Computed values

[DFT-r2SCAN] Cs2Zn2AsP (P-6m2): a-axis lattice constant = 4.175 Å, length of lattice vector c = 11.75 Å, D_calc = 4.706 g/cm3, average nearest-neighbour interatomic distance = 2.865 Å
[HSE12s] Sb2STe2 (R-3m, #166): computed E_gap = 0.40 eV
[DFT-PBEsol] Cu4SnGeTe6 (Cm), +0.5% uniaxial strain along [010]: average DOS within approximately ±0.4 eV of the Fermi level = 0.240 states/eV per atom, strain energy E_s = 0.131 meV per atom, applied uniaxial stress (σ > 0 for tension) = 0.324 GPa
[MACE-MPA-0 (machine-learned potential)] CrPt2Sn (Fm-3m, #225) (remark: not the ground state): formation energy from the elements = -0.23 eV per atom
[DFT (LDA)] Ti3Si5C8 (P3m1): computed E_gap = 0.00 eV
[DFT-PBEsol] Hf2VSi2 (P4/mbm): average volume per atom = 16.1 Å³ per atom
[DFT-r2SCAN] La4NiO8 (Cmmm, #65), +0.5% uniaxial strain along [001]: d_max from Ni to its first coordination shell = 2.000 Å, avg. transverse strain ε_T = -0.155 %
[r²SCAN+rVV10] GeSnSeTe (P63mc, #186): conduction-band effective mass = 0.31 m₀
[PBEsol+DMFT] Pd3Ni3Cd2 (Pmmm, #47): largest long-lived d-shell local moment in the paramagnetic state = 0.754 μ_B, instantaneous d-shell moment (maximum over sites) = 1.026 μ_B, quasiparticle mass enhancement = 5.473
[r²SCAN-L] Cd4Pd2GaAl (P-6m2, #187), -1.2% biaxial strain in the (0001) plane (remark: doubtful): strain energy E_s = 3.654 meV per atom
[GW (G0W0 from r²SCAN)] AgHgSI (Pmma), +0.8% biaxial strain in the (001) plane: computed E_g (direct) = 2.423 eV
[DFT-HSE06] KNa2AsO4 (I-42m, #121): formation energy from the elements = -1.80 eV per atom
[DFT-r2SCAN] B1 ScN, -0.75% biaxial strain in the (110) plane: average volume per atom = 11.2 Å³ per atom; vs experiment: unstrained ScN (Fm-3m): volume 11.46 Å³/atom (diffraction)
[vdW-DF-cx] ilmenite-type ZnSnO3 (R-3), +2.25% shear strain between [11-20] and [0001]: computed E_g (direct) = 1.636 eV; vs experiment: unstrained ZnSnO3 (R-3): optical gap 3.7 eV (at an unstated temperature, by optical absorption)
[DFT-PBEsol] ZrPt4Au4 (I4/mmm, #139): average volume per atom = 16.3 Å³ per atom
[DFT-PBEsol] VMoB3 (C2/m, #12): average volume per atom = 8.7 Å³ per atom
[r²SCAN+D3(BJ)] Hf2S2SeTe (Cm, #8): formation energy from the elements = -1.58 eV per atom
[SCAN] KAlSnPbO6 (R3): conduction-band effective mass = 0.24 m₀
[DFT-r2SCAN] ScMn6Al2Ge4 (P-6m2, #187), spins alternating (10-11) planes: computed E_gap = 0.00 eV
[SevenNet-l3i5 (machine-learned potential)] W2TiTa2C5 (R3m, #160): bulk modulus B_0 = 300 GPa
[MACE-MPA-0 (machine-learned potential)] Mg2SSe (Pmmn, #59): average volume per atom = 19.3 Å³ per atom
[r²SCAN+rVV10] ZrNbSe3Te (Pm, #6), -1.5% biaxial strain in the (001) plane: d_max from Te to its first coordination shell = 2.882 Å, out-of-plane strain ε_⊥ for the (001) orientation = 0.768 %
[rVV10] C32H30O8S2 (P-1, #2), at 1 GPa (remark: doubtful: the k-points may have missed a band edge, or a crossing of bands): conduction-band effective mass = 4.04 m₀
[DFT-PBEsol] Mn3Sn (P63/mmc, #194), at 6 GPa: a-axis lattice constant = 5.307 Å, length of lattice vector c = 4.207 Å, D_calc = 9.178 g/cm3, average nearest-neighbour interatomic distance = 2.477 Å, d_min(Sn–first shell) = 2.657 Å, d_max from Sn to its first coordination shell = 2.685 Å